Simulation summary

BaTeF6 (space group Fdd2) was studied in r2SCAN meta-GGA, where its shear elastic modulus equals 17.5 GPa, its elastic modulus (E) equals 45.0 GPa, its transverse contraction ratio equals 0.28, its ρ_calc equals 4.88 g/cm³, its bulk modulus under hydrostatic loading equals 33.9 GPa and its universal anisotropy factor A_U equals 0.64.

Within r2SCAN meta-GGA, KAlF4 (space group P21/m) is found to have a shear elastic modulus of 25.8 GPa, an elastic modulus (E) of 65.2 GPa, a transverse contraction ratio of 0.26, a ρ_calc of 2.89 g/cm³, a bulk modulus under hydrostatic loading of 45.6 GPa and a universal anisotropy factor A_U of 5.3.

Mg2NiIr3Ge4 (space group P-4m2) was studied in r2SCAN meta-GGA, where its shear elastic modulus equals 35.5 GPa, its elastic modulus (E) equals 98.6 GPa, its transverse contraction ratio equals 0.39, its ρ_calc equals 9.88 g/cm³, its bulk modulus under hydrostatic loading equals 143 GPa and its universal anisotropy factor A_U equals 0.72.

Within r2SCAN meta-GGA, MgMnIr4Ga2 (space group P4/mmm) is found to have a shear elastic modulus of 112 GPa, an elastic modulus (E) of 287 GPa, a transverse contraction ratio of 0.29, a ρ_calc of 14.7 g/cm³, a bulk modulus under hydrostatic loading of 223 GPa and a universal anisotropy factor A_U of 0.29.

SrCaZnGa (space group Amm2) was studied in r2SCAN meta-GGA, where its shear elastic modulus equals 16.7 GPa, its elastic modulus (E) equals 42.5 GPa, its transverse contraction ratio equals 0.27, its ρ_calc equals 3.84 g/cm³, its bulk modulus under hydrostatic loading equals 29.6 GPa and its universal anisotropy factor A_U equals 1.8.

YCrO4 (space group I4122) was studied in r²SCAN+U, where its shear elastic modulus equals 50.0 GPa, its elastic modulus (E) equals 134 GPa, its transverse contraction ratio equals 0.34, its ρ_calc equals 4.31 g/cm³, its bulk modulus under hydrostatic loading equals 135 GPa and its universal anisotropy factor A_U equals 2.3. Measurements on YCrO4 (zircon, I41/amd) find a bulk modulus of 136 GPa (powder, 300 K, high-pressure XRD).

RhI3 (space group C2/m) was studied in r²SCAN+rVV10, where its shear elastic modulus equals 12.7 GPa, its elastic modulus (E) equals 31.9 GPa, its transverse contraction ratio equals 0.26, its ρ_calc equals 6.17 g/cm³, its bulk modulus under hydrostatic loading equals 19.8 GPa and its universal anisotropy factor A_U equals 1.8. Experimentally, it has a density of 6.4 g/cm³.

Cs3PaPu3Se8 (space group R-3m) was studied in r²SCAN+rVV10, where its shear elastic modulus equals 17.8 GPa, its elastic modulus (E) equals 45.0 GPa, its transverse contraction ratio equals 0.26, its ρ_calc equals 6.21 g/cm³, its bulk modulus under hydrostatic loading equals 31.4 GPa and its universal anisotropy factor A_U equals 0.70.

Within r2SCAN meta-GGA, Ag2CuSnS4 (space group I-4) is found to have a shear elastic modulus of 16.1 GPa, an elastic modulus (E) of 44.7 GPa, a transverse contraction ratio of 0.39, a ρ_calc of 4.93 g/cm³, a bulk modulus under hydrostatic loading of 65.5 GPa and a universal anisotropy factor A_U of 1.4.

Within r2SCAN meta-GGA, pyrargyrite (Ag3SbS3) is found to have a shear elastic modulus of 6.9 GPa, an elastic modulus (E) of 19.3 GPa, a transverse contraction ratio of 0.39, a ρ_calc of 5.63 g/cm³, a bulk modulus under hydrostatic loading of 29.4 GPa and a universal anisotropy factor A_U of 2.0. Experimentally, it has a density of 5.8 g/cm³ (pyrargyrite, specific gravity, rounded).

Y2PdN2 (space group I4/mmm) was studied in r2SCAN meta-GGA, where its shear elastic modulus equals 85.2 GPa, its elastic modulus (E) equals 215 GPa, its transverse contraction ratio equals 0.26, its ρ_calc equals 6.87 g/cm³, its bulk modulus under hydrostatic loading equals 152 GPa and its universal anisotropy factor A_U equals 0.72.

Ti3AsTe3 (space group P63/m) was studied in r²SCAN+rVV10, where its shear elastic modulus equals 36.1 GPa, its elastic modulus (E) equals 88.0 GPa, its transverse contraction ratio equals 0.22, its ρ_calc equals 5.73 g/cm³, its bulk modulus under hydrostatic loading equals 52.2 GPa and its universal anisotropy factor A_U equals 0.44.

Pd3Au3Ga2 (space group P-62m) was studied in r2SCAN meta-GGA, where its shear elastic modulus equals 30.4 GPa, its elastic modulus (E) equals 85.7 GPa, its transverse contraction ratio equals 0.41, its ρ_calc equals 13.8 g/cm³, its bulk modulus under hydrostatic loading equals 152 GPa and its universal anisotropy factor A_U equals 1.1.

Co6Zn2CN (space group P4/mmm) was studied in r2SCAN meta-GGA, where its shear elastic modulus equals 102 GPa, its elastic modulus (E) equals 265 GPa, its transverse contraction ratio equals 0.30, its ρ_calc equals 8.22 g/cm³, its bulk modulus under hydrostatic loading equals 221 GPa and its universal anisotropy factor A_U equals 0.41.

Ti3Te (space group I-4) was studied in r2SCAN meta-GGA, where its shear elastic modulus equals 42.0 GPa, its elastic modulus (E) equals 112 GPa, its transverse contraction ratio equals 0.34, its ρ_calc equals 6.13 g/cm³, its bulk modulus under hydrostatic loading equals 117 GPa and its universal anisotropy factor A_U equals 1.1.

Within r2SCAN meta-GGA, BaNd2CoS5 (space group I4/mcm) is found to have a shear elastic modulus of 37.1 GPa, an elastic modulus (E) of 94.1 GPa, a transverse contraction ratio of 0.27, a ρ_calc of 5.10 g/cm³, a bulk modulus under hydrostatic loading of 67.1 GPa and a universal anisotropy factor A_U of 0.07.

Within r2SCAN meta-GGA, Ag3ZnGaAl (space group P21/m) is found to have a shear elastic modulus of 19.3 GPa, an elastic modulus (E) of 54.2 GPa, a transverse contraction ratio of 0.41, a ρ_calc of 8.23 g/cm³, a bulk modulus under hydrostatic loading of 95.0 GPa and a universal anisotropy factor A_U of 5.0.

NbS3 (space group P21/c) was studied in r²SCAN+rVV10, where its shear elastic modulus equals 28.1 GPa, its elastic modulus (E) equals 70.2 GPa, its transverse contraction ratio equals 0.25, its ρ_calc equals 4.09 g/cm³, its bulk modulus under hydrostatic loading equals 39.3 GPa and its universal anisotropy factor A_U equals 3.6. As measured, NbS3 (distorted ZrSe3 type, P-1) has a density of 4.143 g/cm³.

Sc4Ga2Al5 (space group P2/m) was studied in r2SCAN meta-GGA, where its shear elastic modulus equals 58.3 GPa, its elastic modulus (E) equals 143 GPa, its transverse contraction ratio equals 0.22, its ρ_calc equals 3.70 g/cm³, its bulk modulus under hydrostatic loading equals 84.6 GPa and its universal anisotropy factor A_U equals 0.64.

TaIr2 (space group Cmmm) was studied in r2SCAN meta-GGA, where its shear elastic modulus equals 150 GPa, its elastic modulus (E) equals 390 GPa, its transverse contraction ratio equals 0.30, its ρ_calc equals 20.6 g/cm³, its bulk modulus under hydrostatic loading equals 324 GPa and its universal anisotropy factor A_U equals 0.76.

Sc2Zr2Ir3 (space group R-3m) was studied in r2SCAN meta-GGA, where its shear elastic modulus equals 66.0 GPa, its elastic modulus (E) equals 173 GPa, its transverse contraction ratio equals 0.31, its ρ_calc equals 10.5 g/cm³, its bulk modulus under hydrostatic loading equals 153 GPa and its universal anisotropy factor A_U equals 0.55.

C16H12N4O4Zn (space group C2/c) was studied in r²SCAN+rVV10, where its shear elastic modulus equals 8.6 GPa, its elastic modulus (E) equals 23.2 GPa, its transverse contraction ratio equals 0.35, its ρ_calc equals 1.77 g/cm³, its bulk modulus under hydrostatic loading equals 18.3 GPa and its universal anisotropy factor A_U equals 4.2.

La2NiScS5 (space group Cmc21) was studied in r2SCAN meta-GGA, where its shear elastic modulus equals 40.5 GPa, its elastic modulus (E) equals 104 GPa, its transverse contraction ratio equals 0.29, its ρ_calc equals 4.78 g/cm³, its bulk modulus under hydrostatic loading equals 81.8 GPa and its universal anisotropy factor A_U equals 0.25.

Within r²SCAN+rVV10, C6H16F2N4O2 (space group P1) is found to have a shear elastic modulus of 6.7 GPa, an elastic modulus (E) of 18.2 GPa, a transverse contraction ratio of 0.37, a ρ_calc of 1.53 g/cm³, a bulk modulus under hydrostatic loading of 21.5 GPa and a universal anisotropy factor A_U of 6.7.